First-principles data

According to r²SCAN, Ba₂Ca₂O₂SeTe [P3m1] has a cell volume per atom of 29.3 Å3/atom.
At the PET-OMAD-S (machine-learned potential) level, Hg₄S₅Zn [I4̄m2] (uniaxially strained by +1% along [100]) shows a cell volume per atom of 24.0 Å3/atom.
According to GGA-PBEsol, CuGe₂PdSr [I4̄m2] (at p = 12 GPa) has a cell volume per atom of 16.9 Å3/atom.
According to SevenNet-l3i5+D3(BJ) (machine-learned potential), CdN₆ [C2] (uniaxially strained by +1.2% along [100]) has a cell volume per atom of 13.9 Å3/atom.
According to PET-OMAD-S (machine-learned potential), O₅Ta₂ [C2/m] has a cell volume per atom of 18.1 Å3/atom. In the lab, O5Ta2 (Pmmm) shows a volume of 12.73 Å³/atom (diffraction).
At the GGA-PBEsol level, Ba5SSe4 [Immm] (+2.4% uniaxial strain along [010]) shows a cell volume per atom of 35.0 Å3/atom.
At the r²SCAN level, CdCuOS [P4/nmm] shows a cell volume per atom of 16.2 Å3/atom.
According to r²SCAN, AlB₂N₃ [I4̄m2] (at p = 3 GPa) has a cell volume per atom of 7.2 Å3/atom.